{"compound": "VTiSi4(0 0 1)", "space_group": "P2/c, No. 13", "system": "slab thickness = 5.8 Å", "method": "MS2", "computed bandgap energy [eV]": 0.00}
{"compound": "SnInPd(11-20)", "space_group": "P3m1, No. 156", "system": "slab thickness = 6.8 Å", "method": "r2SCAN", "remark": "doubtful: it includes the strain energy of another functional's geometry", "E_surf [J/m²]": 0.66}
{"compound": "Mn", "space_group": "Fm-3m", "system": "(111) surface, 6.1 Å film", "method": "PBEsol", "remark": "doubtful", "average DOS within approximately ±0.2 eV of the Fermi level [states/eV per atom]": 1.713}
{"compound": "Al3Co(1 1 0)", "space_group": "P4/mmm, No. 123", "system": "slab thickness = 3.9 Å", "method": "PBEsol", "remark": "doubtful", "average DOS within approximately ±0.2 eV of the Fermi level [states/eV per atom]": 1.075}
{"compound": "GeSb2Se4", "space_group": "R3m, No. 160", "method": "rev-vdW-DF2", "remark": "doubtful: the gap is so narrow that the bands may be inverted", "hole conductivity effective mass (directional harmonic mean) [m_e]": 0.145}
{"compound": "Si3CGe2", "space_group": "P3m1", "method": "PET-OMat-S (machine-learned potential)", "volume per atom [Å³/atom]": 17.7}
{"compound": "rock-salt CaO(1 1 0)", "space_group": "Fm-3m, No. 225", "system": "slab thickness = 13.3 Å", "experiment": "CaO (Fm-3m): electron affinity = 0.8 eV (approximate)", "method": "PBE+D4", "electron affinity χ [eV]": 1.34}
{"compound": "cubic ZrSrO3", "space_group": "Pm-3m, No. 221", "system": "nitrogen-on-oxygen substitution (N_O), with 4.17% nitrogen", "method": "optB88-vdW", "net spin magnetisation per cell [Bohr magnetons]": 1, "maximum site-projected spin moment [Bohr magnetons]": 0.398}
{"compound": "SnZnO3(0 0 1)", "space_group": "C2/m, No. 12", "system": "slab thickness = 17.6 Å", "method": "r2SCAN", "electron affinity χ [eV]": 5.99}
{"compound": "BaMg2Pb2", "space_group": "P4/nmm", "experiment": "a = 5, c = 12.11 Å (diffraction), density = 6.5 g/cm³ (CaBe2Ge2 type, measured density)", "method": "PBEsol", "length of lattice vector a [Å]": 4.936, "c-axis lattice parameter [Å]": 12.23, "density [g/cm³]": 6.692, "avg. NN distance rNN [Å]": 3.065, "average nearest-neighbor distance around Pb (CN = 4) [Å]": 2.949}
{"compound": "AlZr2N3(0 0 1)", "space_group": "I4/mmm, No. 139", "system": "slab thickness = 13.3 Å", "method": "PBEsol", "E_surf [J/m²]": 1.82}
{"compound": "C", "system": "O substituting for C in a sheet, 1 in 32", "method": "PBEsol", "ionization energy [eV]": 4.05}
{"compound": "AlInN2", "space_group": "P3m1, No. 156", "system": "germanium-on-indium substitution (Ge_In), at a (0001) biaxial strain of +1.5% (ordered structure's axes), site fraction 1/9", "method": "PBE", "length of lattice vector a [Å]": 3.386, "c-axis lattice parameter [Å]": 5.412, "mean distance between the dopant and its 4 nearest neighbours [Å]": 1.917, "relative variation of the volume per atom [%]": -0.772}
{"compound": "Sn3Cu2Au", "space_group": "C2/m, No. 12", "method": "PET-OMAD-S (machine-learned potential)", "volume per atom [Å³/atom]": 19.6}
{"compound": "Pd3P2S8", "space_group": "P-3m1, No. 164", "system": "sheet, 3-layer", "method": "PBE+D3(BJ)", "hole conductivity effective mass (directional harmonic mean) [m_e]": 1.202}
{"compound": "Cu2SrO3(1 0 0)", "space_group": "Pmmn, No. 59", "system": "slab thickness = 7.9 Å", "method": "AM05", "ionization energy [eV]": 4.03}
{"compound": "InCa2(0 1 0)", "space_group": "Pnma, No. 62", "system": "slab thickness = 8.0 Å", "method": "WC", "remark": "doubtful", "average DOS within approximately ±0.2 eV of the Fermi level [states/eV per atom]": 0.937}
{"compound": "CdCl2-type NiCl2", "space_group": "R-3m, No. 166", "system": "sheet, 3-layer", "method": "PBE+D2", "electron affinity χ [eV]": 5.49}
{"compound": "rutile IrO2", "system": "hafnium-on-iridium substitution (Hf_Ir), site fraction 1/8", "method": "PBE", "remark": "doubtful: it includes the strain energy of another functional's geometry", "substitution energy [eV]": -7.08}
{"compound": "FeHfCu6Sb4", "space_group": "I4mm, No. 107", "method": "WC", "remark": "doubtful: it includes the strain energy of another functional's geometry", "formation energy referenced to the P4mm phases of Cu3FeSb2 and Cu3HfSb2 [meV per atom]": 24.61}
{"compound": "rock-salt CdS(1 1 0)", "space_group": "Fm-3m, No. 225", "system": "slab thickness = 17.2 Å", "method": "PBE", "remark": "doubtful: it includes the strain energy of another functional's geometry", "E_surf [J/m²]": 0.57}
{"compound": "beta-Sn3N4", "space_group": "P63/m, No. 176", "experiment": "Sn3N4 (Fd-3m): Vickers hardness = 11 GPa (load 1 N)", "method": "MACE-MPA-0 (machine-learned potential)", "c44 [GPa]": 27.87, "isotropic Poisson ratio (VRH)": 0.370, "Vickers hardness (empirical model) [GPa]": 5.521, "longitudinal wave velocity of the polycrystalline aggregate [km s⁻¹]": 5.561, "polycrystalline shear wave velocity [km s⁻¹]": 2.527, "Debye temperature from elastic wave velocities [K]": 329.4}
{"compound": "ZnSiN2", "space_group": "R-3m, No. 166", "method": "PBEsol", "computed bandgap energy [eV]": 2.22}
{"compound": "SnS2", "system": "sheet", "method": "revPBE+D3(BJ)", "ionization energy [eV]": 6.60}
{"compound": "2H-GaP(10-10)", "system": "slab thickness = 13.3 Å", "experiment": "GaP (zinc-blende, F-43m): surface energy = 1.9 J/m² ((110) face)", "method": "PET-OMat-S (machine-learned potential)", "E_surf [J/m²]": 0.65}
{"compound": "TiZrSrBaO6", "space_group": "Pmm2, No. 25", "method": "HSE06", "computed bandgap energy [eV]": 3.91}
{"compound": "Cd6TeSSe4", "space_group": "Cm", "method": "PBE", "volume per atom [Å³/atom]": 30.2}
{"compound": "GeSi2N4", "space_group": "Cc, No. 9", "system": "neutral germanium vacancy defect (v_Ge), 28-atom supercell", "method": "PBEsol", "remark": "doubtful", "maximum site-projected spin moment [Bohr magnetons]": 0.257}
{"compound": "Ga3Al2P5", "space_group": "R3m", "system": "(11-20) surface, 3.9 Å film", "method": "PET-OMAD-S (machine-learned potential)", "E_surf [J/m²]": 0.77}
{"compound": "NbZnLiO4", "space_group": "P4122, No. 91", "system": "neutral native oxygen interstitial (O_i), 28-atom supercell", "method": "PBEsol", "maximum host-atom displacement [Å]": 0.761}
{"compound": "HfZr3O8", "space_group": "P-4m2", "system": "Y substituting for Zr (site 2 of 2), 1 in 12", "method": "PBE", "maximum site-projected spin moment [Bohr magnetons]": 0.044}
{"compound": "CuPt-ordered GaInAs2(11-20)", "system": "slab thickness = 8.3 Å", "method": "r2SCAN", "ionization energy [eV]": 5.19}